First-principles data

When ZrTiSi2 (space group Pmn21) is calculated with DFT (PBEsol), the near-Fermi-level density of states (DOS, window half-width ≈ 0.4 eV) is 0.385 states/eV per atom.
When a sheet of Ga2TeSe (space group R3m) (4 layers) is calculated with HSE06@PBE, the calculated band-gap energy is 0.86 eV. Measurements on GaTe0.5Se0.5 (alloy, monoclinic, C2/m) find a band gap of 1.8 eV (nanostructure, photoluminescence).
We ran PET-MAD-S 1.6 (machine-learned potential) on CdSnSbBi (space group R3m) and found that its cell volume per atom is 36.7 Å^3/atom.
We ran DFT (LDA) on the neutral Ge vacancy (V_{Ge}) (site 1 of 4) in Sn3Si4Ge7 (space group I-4m2) (28 atoms per supercell, pure elements as reference) (remark: doubtful: it includes the strain energy of another functional's geometry) and found that its formation energy E_f is 3.27 eV.
We ran HSE06@PBE on a nanosheet of InGaSe2 (space group Pm) (thickness of 2 layers) and found that its IP is 5.91 eV.
We ran PET-OMat-S (machine-learned potential) on tetragonal rutile VO2(001) surface (film thickness 6.8 Å) and found that its surface energy is 1.52 J/m2.
When the neutral S vacancy (V_{S}) (site 2 of 3) in W3MoS3Se5 (space group P3m1) (36 atoms per supercell, pure elements as reference) is calculated with SevenNet-0+D3(BJ) (machine-learned potential), the formation energy E_f is 3.47 eV.
When Cu substituting for Fe (site 1 of 2) in NiFe (space group Cmmm) (1 in 18) is calculated with DFT (PBE), the substitution energy is 0.25 eV.
When a N-on-O substitution (N_{O}) (next to 4 Mg and 2 Zn) in Mg3ZnO4 (space group Pm-3m) (doped with 12.5% nitrogen) is calculated with DFT (LDA) (remark: doubtful), the total spin moment ms of the cell is 0.265 Bohr magnetons and the highest spin moment of any atom is 0.061 Bohr magnetons.
We ran rev-vdW-DF2 on Y3Ru(010) surface (space group Pnma) (film thickness 13.6 Å) (remark: doubtful: it includes the strain energy of another functional's geometry) and found that its surface energy is 1.15 J/m2.
We ran DFT (PBEsol) on the (101) surface of La2BiO2 (space group I4/mmm) (7.7 Å film) and found that its near-Fermi-level density of states (DOS, window half-width ≈ 0.2 eV) is 0.336 states/eV per atom.
When Li3Ga2(0001) surface (space group R-3m) (film thickness 18.4 Å) is calculated with revPBE, the calculated band-gap energy is 0.00 eV.
When a neutral As-on-Ge antisite in chalcopyrite ZnGeAs2 (space group I-42d) (32-atom cell) is calculated with DFT (PBEsol), the average outward relaxation of the first-neighbor shell around the defect is 0.071 Å and the maximum atomic displacement in the host lattice is 0.072 Å.
We ran HSEsol on the (010) surface of TiGeO4 (space group Cmmm) (13.0 Å film) and found that its IP is 8.94 eV.
When the (11-20) surface of GaAlP2 (space group P3m1) (11.5 Å film) is calculated with HSE06@PBE, the IP is 6.00 eV.
We ran DFT (r2SCAN) on neutral interstitial F (F_{i}) in Ga7As3Sb4 (space group P1) (28 atoms per supercell, pure elements as reference) and found that its formation energy E_f is -2.16 eV.
When Sn2S3Se (space group Cm) is calculated with PBE+D3 (remark: doubtful), the directionally averaged hole effective mass (harmonic mean) is 0.594 m0.
We ran PET-OMAD-S (machine-learned potential) on a sheet of HfZrSe2Te2 (space group Pm) (1 layer) (remark: doubtful: it includes the strain energy of another functional's geometry) and found that its ΔEf is -1.07 eV/atom.
We ran HSE06@PBE on the (100) surface of LiGaS2 (space group Pmn21) (9.5 Å film) and found that its calculated smallest direct gap is 3.651 eV. Experimentally, LiGaS2 (Pna21) has an optical gap of 4.02 eV (at 80 K, from a Tauc plot of absorption, on a single crystal).
We ran DFT (PBEsol) on SrCaSi4 (space group P2/c) (remark: doubtful) and found that its near-Fermi-level density of states (DOS, window half-width ≈ 0.4 eV) is 0.280 states/eV per atom.
We ran WC on the (10-10) surface of wurtzite CdTe (space group P63mc) (15.8 Å film) (remark: doubtful: it includes the strain energy of another functional's geometry) and found that its surface energy is 0.31 J/m2.
When a Bi-on-Ge substitution (Bi_{Ge}) in SnGeO4 (space group Pmn21) (site fraction 1/4) is calculated with DFT (PBEsol), the calculated widest DOS gap near the Fermi level EF is 0.409 eV and the calculated energy separation between the highest filled and lowest empty states is 0.000 eV.
We ran PET-MAD-S 1.6 (machine-learned potential) on the neutral Cu vacancy (V_{Cu}) in WMoCuAl5 (space group P4/mmm) (32 atoms per supercell, pure elements as reference) and found that its formation energy E_f is 1.45 eV.
When a Cl-on-O substitution (Cl_{O}) in MgO2 (space group Pa-3) (doped with 12.5% chlorine) is calculated with DFT (LDA), the total spin moment ms of the cell is 1 Bohr magnetons and the highest spin moment of any atom is 0.346 Bohr magnetons.
When In3Al3P3SbAs2 (space group Pm) is calculated with DFT (PBE), the ΔEf is -0.33 eV/atom.
When S substituting for I in SbSeI (space group Pnma) (1 in 8) is calculated with DFT (LDA) (remark: doubtful), the total spin moment ms of the cell is 0.345 Bohr magnetons and the highest spin moment of any atom is 0.051 Bohr magnetons.
When a nanosheet of Sb2Te3 (space group Pnma) (thickness of 3 layers) is calculated with SevenNet-0+D3(BJ) (machine-learned potential), the cleavage energy Ecl is 0.42 J/m2.
We ran EAM (force field) on CoNi4Al5(110) surface (space group P4/m) (film thickness 13.7 Å) and found that its surface energy is 2.49 J/m2.
We ran DFT (LDA) on Ta (space group Im-3m) and found that its near-Fermi-level density of states (DOS, window half-width ≈ 0.2 eV) is 1.284 states/eV per atom and its Fermi velocity averaged over the Fermi surface is 6.307 10⁵ m/s.
We ran HSE06@PBE on the (110) surface of rock-salt SrS (space group Fm-3m) (4.2 Å film) and found that its IP is 5.30 eV.
We ran DFT (LDA) on a nanosheet of NbSn2Se6 (space group C2/m) (number of layers: 1) (remark: doubtful: it includes the strain energy of another functional's geometry) and found that its ΔEf is -0.40 eV/atom.
When MgCdZn2O4 (space group Amm2) is calculated with DFT (PBEsol), the directionally averaged hole effective mass (harmonic mean) is 0.476 m0, the Hill shear modulus is 26.55 GPa and the Young's modulus (Voigt–Reuss–Hill average) is 73.91 GPa.